| crystal | symmetry | case | method | result | experiment |
|---|---|---|---|---|---|
| NaLi2CaF5 | Pmm2, no. 25 | - | r²SCAN | volume per atom 11.6 Å³ per atom | - |
| YIrH3 | P-3m1, no. 164 | element: H | PET-OMat, harmonic (on a structure that the potential relaxed and DFT didn't) | frequency of the softest zone-centre optic mode with a machine-learning interatomic potential (negative when imaginary) 85 cm-1; ML-potential frequency of the top Gamma-point phonon excluding the LO shift 1829 cm-1; lowest phonon frequency at cell-doubling wavevectors from a machine-learning potential (negative if imaginary) 53 cm-1; imaginary soft-mode frequency from an ML potential (most negative value, 0 if none) 0 cm-1; maximum phonon frequency (machine-learning potential) 1829 cm-1; average vibrational frequency calculated with a machine-learned force field 691 cm-1 | - |
| AgInS2 | R-3m, no. 166 | - | HSE | calculated energy band gap 1.04 eV | AgInS2 (chalcopyrite, I-42d): band gap = 1.9 eV (direct, at unspecified low temperature, electroreflectance) |
| SrLaNi3CuP4 | Pmm2, no. 25 | - | r²SCAN | formation energy from the elements -0.89 eV/atom | - |
| InBF4 | Pnma, no. 62 | - | r2SCAN with independent particles and HSE06's gap, at long wavelengths | long-wavelength birefringence in the independent-particle approximation 0.007; static refractive index in the independent-particle approximation 1.61 | - |
| PdAl2 | Fm-3m, no. 225 | - | GGA-PBEsol | intrinsic (phonon-limited) resistivity along the easy transport direction at room temperature 6.16 μΩ cm; resistivity anisotropy ρ_max/ρ_min 1.00; electron-phonon resistivity at 77 K in the Ziman approximation 0.88 μΩ cm; phonon-limited TCR at room temperature 0.37 % per K; Drude relaxation time at room temperature 11.3 fs; Drude plasma frequency ω_p from PBEsol 8.37 eV | - |
| zircon-type NbBO4 | - | - | PBEsol, at 300 K with vibrations | finite-temperature volume V at room temperature (DFT-PBEsol, vibrations included) 8.91 Å³ per atom | volume = 8.81 Å³/atom (diffraction) |
| La2MoO6 | I-42m | - | r2SCAN, of the electrons alone | birefringence Δn 0.001; refractive index (RI) 1.971 | - |
| CaSnSiS4 | Pnma, no. 62 | - | r²SCAN | magnetic moment 0.00 Bohr magnetons per atom | - |
| La3PdIn5 | P-62m | - | GGA-PBEsol | intrinsic (phonon-limited) resistivity along the easy transport direction at room temperature 62.96 μΩ cm; resistivity anisotropy ρ_max/ρ_min 1.06; electron-phonon resistivity at 77 K in the Ziman approximation 12.88 μΩ cm; phonon-limited TCR at room temperature 0.347 % per K; Drude relaxation time at room temperature 17.8 fs; Drude plasma frequency ω_p from PBEsol 2.05 eV | - |
| ScBr3 | C2/m, no. 12 | - | r2SCAN+D4 | mass density 3.83 g/cm3 | ScBr3 (R-3): density = 3.93 g/cm³ |
| GeSe | Cmcm, no. 63 | - | r2SCAN+rVV10 | magnetic moment 0.00 Bohr magnetons per atom | - |